Simulation summary

Within r²SCAN, CaPt5 [P6/mmm] (-1% biaxial strain in the (11-20) plane) is found to have a density of states within about 0.2 eV of the Fermi level of 0.520 states/eV per atom.
Within PBEsol, rock-salt TiN is found to have a density of states within about 0.2 eV of the Fermi level of 0.417 states/eV per atom and a mean Fermi velocity of 7.165 10⁵ m/s.
Within LDA, MoAs [I41md] is found to have a volume of 15.7 Å³/atom.
Li2Pd [R3m] was studied in rev-vdW-DF2, where its density of states within about 0.2 eV of the Fermi level equals 0.345 states/eV per atom and its mean Fermi velocity equals 7.550 10⁵ m/s.
Within HSE06@PBE, NaZnHBr2 [Pmmm] (at 15 GPa) is found to have a calculated smallest direct gap of 3.458 eV.
Within SCAN, TaMnPb2Si2 [C2/m] (remark: doubtful: it includes the strain energy of another functional's geometry) is found to have a formation energy of 0.33 eV/atom.
ScNaF4 [R-3m] (+2.4% uniaxial strain along [0001]) was studied in HSEsol, where its calculated smallest direct gap equals 8.520 eV.
Pt2Ge [Pnma] was studied in PET-OMat-S (machine-learned potential), where its formation energy equals -0.35 eV/atom.
CoCu2In [P4mm] was studied in PET-OMat-S (machine-learned potential), where its volume equals 13.8 Å³/atom.
Ba3ZrTi2O9 [P4/mmm] (-1.5% biaxial strain in the (100) plane) was studied in rigid-ion Morse (force field), where its volume equals 13.3 Å³/atom.
Within PET-OMAD-S+D3(BJ) (machine-learned potential), NaBiSSe [I41md] (-0.5% biaxial strain in the (110) plane) is found to have an energy relative to the unstrained cell of 0.310 meV/atom and a mean in-plane stress, positive in tension of -0.435 GPa.
Experimentally, BN (F-43m) has a volume of 5.91 Å³/atom (diffraction). Within r2SCAN+D3(BJ), c-BN is found to have a volume of 5.8 Å³/atom.
Ag3Pt [Pm-3m] (+1.5% biaxial strain in the (001) plane) was studied in PW91 (remark: doubtful), where its density of states within about 0.2 eV of the Fermi level equals 0.274 states/eV per atom.
PbHgTe2 [P4/mmm] was studied in r2SCAN+rVV10 (remark: doubtful), where its density of states within about 0.2 eV of the Fermi level equals 0.452 states/eV per atom and its mean Fermi velocity equals 4.994 10⁵ m/s.
Within PBE, ZrWMo2N4 [P2/m] (remark: doubtful: it includes the strain energy of another functional's geometry) is found to have a formation energy of -0.67 eV/atom.
Experimentally, CuRh2O4 (tetragonally distorted spinel, I41/amd) has an ordered moment of 0.56 μB (powder, for Cu, 4 K, neutron scattering). Within PBEsol, cubic CuRh2O4 is found to have a largest spin moment on one atom of 0.207 μB.